Crystal, Space group, System, Method, Remark, Result, expt.
cubic Sr₂RuAlO₆, "Fm-3m, no. 225", -, MACE-MPA-0 (machine-learned potential), not the ground state, compression modulus 157 GPa, -
Au4Zn, I4/mmm, -, r2SCAN, -, formation energy -0.1 eV atom⁻¹, -
hexagonal Nb₂Ge, "P-62m, no. 189", -, WC, -, calculated band gap Eg 0.0 eV, "Nb2Ge (phase not stated): band gap 0 eV (a metal, no gap)"
chalcopyrite copper gallium diselenide, "I-42d, no. 122", at 1 GPa, PBEsol, without LO-TO splitting, highest-frequency Γ mode without LO–TO splitting 249 cm⁻¹, "CuGaSe2 (chalcopyrite, I-42d) at ambient pressure: highest zone-centre phonon 273 cm⁻¹ (single crystal, E mode, Raman)"
tetragonal copper(I) perrhenate (CuReO₄), "I-4, no. 82", -, PBEsol, without LO-TO splitting, highest-frequency Γ mode without LO–TO splitting 967 cm⁻¹, "CuReO4 (I41cd): highest zone-centre phonon 955 cm⁻¹ (295 K, Raman spectroscopy)"
monoclinic SnW₂Se₆, "C2/m, no. 12", -, optB88-vdW, doubtful: it includes the strain energy of another functional's geometry, formation energy -0.4 eV atom⁻¹, -
MgPb4SSe4, R3m, -, r2SCAN, -, theoretical density 5.715 g cm⁻³; avg. NN distance rNN 2.764 angstrom; cell length a 4.227 angstrom; c 67.65 angstrom; mean bond length between the Pb site and its 4 nearest neighbours 2.963 angstrom, -
orthorhombic Ga₂Al₃P₃Bi₂, "Imm2, no. 44", -, PET-OMAD-S (machine-learned potential), without LO-TO splitting, highest-frequency Γ mode without LO–TO splitting 415 cm⁻¹, -